Calculated properties

NaMn2Ge2 [I4/mmm]; revTPSS; volume per atom: 17 A^3/atom
chalcopyrite ZnSnSb2; HSE06+D3; volume per atom: 30 A^3/atom
SnMoO2S2 [P3m1]; r2SCAN+rVV10; volume per atom: 16 A^3/atom
TlHoTe2 [R-3m]; r2SCAN+rVV10; volume per atom: 34 A^3/atom
Ca2AgNi2V3O12 [I41/acd]; r2SCAN+U; volume per atom: 12 A^3/atom
In4Sn2Bi [I4/mmm]; DFT (r2SCAN); volume per atom: 28 A^3/atom
CaMg4SnBi2 [P63/mmc]; hybrid DFT (HSE06); volume per atom: 29 A^3/atom
MgNi2O4 [Fd-3m]; DFT (r2SCAN); volume per atom: 10 A^3/atom
ZrI2 [R-3m]; r2SCAN+rVV10; volume per atom: 31 A^3/atom; vs measured: ZrI2 (P21/m): volume = 31.61 Å³/atom (diffraction)
Cs2BiSb [P21/c]; DFT (r2SCAN); volume per atom: 50 A^3/atom
HfTa8MoGa2 [Cccm]; DFT (r2SCAN); volume per atom: 18 A^3/atom
Ti4NbN5 [I4/m]; DFT (r2SCAN); volume per atom: 10 A^3/atom
TaV5C4 [C2/m]; DFT (r2SCAN); volume per atom: 11 A^3/atom
Nb6V3O11 [C2]; r2SCAN+U; volume per atom: 12 A^3/atom
K3Mo4O12 [Im-3m]; DFT (r2SCAN); volume per atom: 12 A^3/atom
Sc4ZrP5 [P63/mmc]; DFT (r2SCAN); volume per atom: 19 A^3/atom
Mg2TaN3 [C2/c]; HSEsol; volume per atom: 10 A^3/atom
Nb2V4O9 [Pbcn]; r2SCAN+U; volume per atom: 11 A^3/atom
Ti5Ge3 [I4/mcm]; DFT (r2SCAN); volume per atom: 16 A^3/atom; vs measured: Ti5Ge3 (P63/mcm): volume = 16.06 Å³/atom (diffraction)
Be6Al6C3Se5S4 [P2]; DFT (r2SCAN); volume per atom: 16 A^3/atom
LaN [R3m]; r2SCAN+D4; volume per atom: 19 A^3/atom; vs measured: LaN (Fm-3m): volume = 18.30 Å³/atom (diffraction)
FeNbO4 [P21212]; r2SCAN+U; volume per atom: 11 A^3/atom; vs measured: FeNbO4 (P2/c): volume = 10.82 Å³/atom (diffraction)
ordered AuIn0.5Ga1.5 [P-4m2]; DFT (r2SCAN); volume per atom: 20 A^3/atom
Cu2HgSiTe3Se [Cm]; r2SCAN+rVV10; volume per atom: 26 A^3/atom